Within PET-OMAD-S (machine-learned potential), SnSi4C5 (space group I-4m2, No. 119) (-3% biaxial strain in the (100) plane) is found to have a strain energy Es of 31.48 meV/atom and a ⟨σ∥⟩ (tension positive) of -15.24 GPa.
YTaO4 (space group P-4m2, No. 115) was studied in GW (G0W0 from PBEsol), where its computed lowest direct bandgap equals 4.176 eV. When YTaO4 (C2/c) is measured, the optical gap is 5.0 eV (single crystal, absorption edge from Tauc plots of polarized transmittance).
Within r²SCAN, a sheet of CaSnF2I2 is found to have an average two-dimensional elastic modulus E2D of 54.43 N/m.
CsKAgScCl6 (space group P4/nmm, No. 129) was studied in PET-MAD-S 1.6 (machine-learned potential), where its softest optical mode frequency at q = 0 (negative if unstable) equals -38.76 cm-1.
SnSiO4 (space group I-4m2, No. 119) was studied in PBEsol, where its a equals 3.756 angstrom, its unit-cell edge length c equals 9.537 angstrom, its D_calc equals 5.203 g cm⁻³ and its mean nearest-neighbour distance equals 1.834 angstrom.
Within MACE-MPA-0 (machine-learned potential), TiW3 (space group R-3m, No. 166) is found to have a mean atomic volume of 16.0 Å^3/atom.
Hg2MgTe3 (space group P3m1, No. 156) was studied in MACE-MPA-0 (machine-learned potential), where its ΔEf equals -0.42 eV/atom.
Within PBE, CuBr-V (at 6 GPa) is found to have a computed band gap of 0.34 eV. In experiments on CuBr (zincblende, F-43m) at ambient pressure, the band gap is 3.0 eV (direct, approximate).